First-principles data

| Formula | Space group | Case | Theory | Remark | Result | experiment |
|---|---|---|---|---|---|---|
| Y₂In₃Ga₃N₈ (yttrium indium gallium nitride) | P3m1 | - | HSE06 | - | theoretical Eg^dir 1.558 eV | - |
| CdGaAsSe | R3m | on the lattice of CdGaAsS | PBEsol | - | theoretical Eg^dir 0.495 eV | - |
| KLiMgS₂ (potassium lithium magnesium sulfide) | I-4m2 | - | PBEsol | - | theoretical Eg^dir 3.319 eV | - |
| Na₂HgSe₂ (sodium mercury selenide) | I4/mmm | +0.8% (001) biaxial strain | GW (G0W0@r²SCAN) | - | theoretical Eg^dir 3.200 eV | - |
| BeMg3Te3S | Cm | - | r2SCAN | - | theoretical Eg^dir 2.573 eV | - |
| SrGeAs2O8 | C2/m | - | HSE06 | - | theoretical Eg^dir 5.095 eV | - |
| AlAsInP | Pmm2 | (010) biaxial strain, ε∥ = -3.6%, ε⊥ = 0 | PBEsol | - | theoretical Eg^dir 1.097 eV | - |
| AgInTe2O8 | C2/m | - | r²SCAN+SOC | - | theoretical Eg^dir 0.435 eV | - |
| YAl₂N₃ (yttrium aluminum nitride) | Cmc2₁ | - | HISS | - | theoretical Eg^dir 4.155 eV | - |
| Ba₃La₄O₉ (barium lanthanum oxide) | R-3 | - | HSE06 | - | theoretical Eg^dir 4.311 eV | - |
| AuBr₂ClK₄ | P2/m | - | RS-DDH | - | theoretical Eg^dir 5.210 eV | - |
| InVO4 | Cmcm | +1.5% biaxial strain in the (100) plane | HSE06 | - | theoretical Eg^dir 4.717 eV | - |
| CdAlSbSe | R3m | -3% biaxial strain in the (0001) plane | optB88-vdW | - | theoretical Eg^dir 0.346 eV | - |
| titanium orthosilicate | Cmmm | +4.5% [010]/[001] shear strain | HSE06 | - | theoretical Eg^dir 2.644 eV | - |
| Ag₂GeSTe₂ | Cmc2₁ | - | HSE06 | - | theoretical Eg^dir 0.907 eV | - |
| HfNa₂O₆Te | R-3 | - | HISS+SOC | - | theoretical Eg^dir 6.356 eV | - |
| BaSrMgB2S6 | Cm | +1% biaxial strain in the (100) plane | r²SCANh | - | theoretical Eg^dir 2.744 eV | - |
| Ge₂LaO₇Sc | C2 | - | evGW0@r²SCAN | - | theoretical Eg^dir 6.612 eV | - |
| B1 cadmium monoxide | - | (110) biaxial strain, ε∥ = -2.25%, ε⊥ = 0 | mBEEF | doubtful: the gap is so narrow that the bands may be crossed or inverted | theoretical Eg^dir 1.435 eV | unstrained CdO (Fm-3m): smallest direct gap 2.28 eV (100 K, thermoreflectance) |
| Cd₄Mg₂S₃Se₃ | P3m1 | at p = 1.5 GPa | B3PW91 | - | theoretical Eg^dir 2.459 eV | - |
| MgCdHgZnTe4 | Pm | - | HSE06 | - | theoretical Eg^dir 1.531 eV | - |
| RbNaZnO2 | I4mm | - | HISS | - | theoretical Eg^dir 3.802 eV | - |
| SrBaSeTe | R3m | - | M08-SO | - | theoretical Eg^dir 4.508 eV | - |
| HfZr3O8 | P2/m | - | HSE06 | - | theoretical Eg^dir 5.289 eV | - |
| Ba2CuAgCd2S5 | Cm | +0.75% biaxial strain in the (001) plane | r²SCANh+SOC | - | theoretical Eg^dir 1.972 eV; strain energy per atom 0.799 meV atom⁻¹; mean in-plane stress σ∥ (positive = tensile) 0.709 GPa | - |
| InGa3As3P | Pm | - | r2SCAN | - | theoretical Eg^dir 0.824 eV | - |
| CdSe₂Te₂Zn₃ | Cm | - | revPBE0 | - | theoretical Eg^dir 2.235 eV | - |
| Br₅K₂P | I4mm | - | HSE06 | - | theoretical Eg^dir 3.403 eV | - |
| Cd₄Hg₂S₃Se₂Te | Cm | (001) biaxial strain, ε∥ = -3.6%, ε⊥ = 0 | GW (G0W0@r²SCAN) | - | theoretical Eg^dir 0.753 eV | - |
| half-Heusler GeHfPt | F-43m | - | LDA | - | theoretical Eg^dir 1.489 eV | - |
| GeInSbTe₄ | R3m | +2% (0001) biaxial strain | HSE06 | - | theoretical Eg^dir 0.863 eV | - |
| BeZn2CdSeTe3 | Pm | - | HSE06 | - | theoretical Eg^dir 1.755 eV | - |